DFT results

- In<sub>2</sub>Ga<sub>2</sub>SSe<sub>3</sub> in #156, neutral S antisite on the Se site (S<sub>Se</sub>) (site 1 of 3), 32-atom simulation cell, -0.5% equibiaxial strain parallel to (0001): HSEsol theoretical largest spacing between adjacent energy levels near the Fermi level 1.317 eV, theoretical energy of the lowest unoccupied state relative to the highest occupied state 1.317 eV
- WSSe in #164, sheet, 4-layer slab: MS2 IP 4.59 eV
- TiSi<sub>4</sub>C<sub>5</sub> in #160, N on the C site (N<sub>C</sub>) (site 4 of 5), x_N = 20%: mBJ (remark: doubtful) total spin magnetic moment of the cell 0.262 μ_B, maximum site-projected spin moment 0.150 μ_B
- Cu3Au-type PdAu<sub>3</sub>(111), t<sub>film</sub> = 9.5 Å: PBEsol (remark: doubtful) density of states N(E) averaged over approximately E<sub>F</sub> ± 0.2 eV 0.401 states/eV per atom
- PbCdSe2 in R-3m, Bi substituting for Pb, 1 in 7: PBE (remark: doubtful: it includes the strain energy of another functional's geometry) substitutional energy 1.01 eV
- TiN (titanium nitride) in #139, neutral vacant N site (Vac<sub>N</sub>), 32-atom simulation cell, +3% equibiaxial strain parallel to (001): PBE density of states N(E) averaged over approximately E<sub>F</sub> ± 0.4 eV 0.457 states/eV per atom
- NaInS<sub>2</sub>(11-20) in #166, t<sub>film</sub> = 7.6 Å: PBE IP 5.73 eV
- Ge2SSe in Pmc21, sheet, 1 layer: rev-vdW-DF2 average nearest-neighbor distance 2.467 angstrom, separation of the outermost nuclei along the surface normal 2.500 angstrom, unit cell dimension a 3.837 angstrom
- HfSnS<sub>2</sub>Se<sub>2</sub> in #12, sheet, 1 layer thick: MACE-MPA-0 (machine-learned potential) (remark: doubtful: it includes the strain energy of another functional's geometry) formation energy -0.85 eV atom⁻¹
- AgAl<sub>5</sub>(100) in #12, t<sub>film</sub> = 7.1 Å: r2SCAN work function Φ 4.10 eV
- TiMo in #221, Ta on the Mo site (Ta<sub>Mo</sub>), substituted fraction x = 1/16: MACE-MPA-0 (machine-learned potential) substitutional energy 0.32 eV
- α-germanium nitride: PET-OMat-S (machine-learned potential) formation energy -0.11 eV atom⁻¹ [lab value: Ge3N4 (phase not stated): formation enthalpy -65.3 kJ/mol (298 K)]
- PaPt<sub>3</sub>(0001) in #194, t<sub>film</sub> = 7.5 Å: r²SCAN+SOC work function Φ 4.25 eV
- LaIrSi<sub>3</sub> in #107: r2SCAN unit cell dimension a 4.287 angstrom, c-axis length 9.869 angstrom [lab value: a = 4.278, c = 9.83 Å (diffraction)]
- AgP<sub>2</sub>BiSe<sub>6</sub> in #4: LDA formation energy -0.08 eV atom⁻¹
- InGa<sub>2</sub>AlO<sub>6</sub> in #146: PBE volume 10.5 Å3/atom
- VCoNiSi3 in R3m: PET-OMat-S (machine-learned potential) polycrystalline shear modulus in the Voigt-Reuss-Hill approximation 73.23 GPa, Hill-averaged Young's modulus 188.6 GPa, C11 242.3 GPa, C12 89.22 GPa, C13 100.8 GPa, C33 269.1 GPa
- FeCo<sub>2</sub>NiPd<sub>4</sub> in #6: PBEsol average bond length from Ni to its 12 closest atoms 2.631 angstrom, average bond length from Pd to its 12 closest atoms 2.639 angstrom
- GeSSe in C2, neutral Se-on-S antisite, 36-atom cell: PBEsol mean radial shift ⟨Δr⟩ of the defect's first neighbours (negative if inward) 0.043 angstrom, maximum host-atom displacement Δr<sub>max</sub> 0.068 angstrom
- eta-AuSn4 in Ccce, (001) surface, 6.5 Å film: PET-OMat-S (machine-learned potential) surface energy 0.39 J/m²
- ordered MoSe<sub>1.5</sub>Te<sub>0.5</sub> in #156, Sc on the Mo site (Sc<sub>Mo</sub>) (next to 3 Se and 3 Te), substituted fraction x = 1/8: PBE+D3(BJ) theoretical largest spacing between adjacent energy levels near the Fermi level 0.383 eV, theoretical energy of the lowest unoccupied state relative to the highest occupied state 0.000 eV [lab value: MoSe1.5Te0.5 (alloy, P63/mmc): optical gap 1.42 eV (1 layer, photoluminescence peak)]
- InAl<sub>2</sub>Sb<sub>3</sub>(11-20) in #156, t<sub>film</sub> = 6.7 Å: PBE average nearest-neighbor distance 2.718 angstrom, distance between the top and bottom atomic planes of the slab 5.299 angstrom, minimum interatomic distance 2.675 angstrom
- HfTi<sub>2</sub>N<sub>3</sub> in #139: PBEsol unit cell dimension a 3.060 angstrom, c-axis length 12.97 angstrom, ρ 8.648 g/cm3, average nearest-neighbor distance 2.087 angstrom, minimum interatomic distance 2.049 angstrom
- ordered AuBr<sub>0.5</sub>I<sub>0.5</sub> in #38: PBE+D3(BJ) unit cell dimension a 3.820 angstrom, unit cell dimension b 6.984 angstrom, c-axis length 8.367 angstrom
- FeCoNi2 in Pmm2, (110) surface, 4.1 Å film: r2SCAN density of states N(E) averaged over approximately E<sub>F</sub> ± 0.2 eV 0.826 states/eV per atom, spin polarization ratio near the Fermi energy -62.37 %, maximum site-projected spin moment 3.137 μ_B
- TaMnGe<sub>4</sub>(100) in #12, t<sub>film</sub> = 12.2 Å: LDA work function Φ 4.84 eV
- HgZnSSe(11-20) in #156, t<sub>film</sub> = 8.1 Å: PBEsol EA 4.39 eV
- RhPd<sub>2</sub>, (0001) film, slab thickness ca. 14 Å, Miller indices {111} in the underlying cubic lattice, Cu substitution at the outermost Pd positions: r²SCAN+rVV10 magnetization M 0.45 Bohr magnetons per atom
- Be<sub>2</sub>YNbSi<sub>2</sub>(11-20) in #164, t<sub>film</sub> = 7.5 Å: r2SCAN theoretical band gap E<sub>g</sub> 0.00 eV
- HfSnSi<sub>2</sub>O<sub>8</sub> in #8: PBE theoretical band gap E<sub>g</sub> 2.79 eV
- calcite-type manganese carbonate: mBJ maximum site-projected spin moment 4.583 μ_B [lab value: ordered moment 5 μB (calcite, for Mn)]
- GaAl4Sb5 in R3m, (11-20) surface, 8.7 Å film: TPSS IP 4.84 eV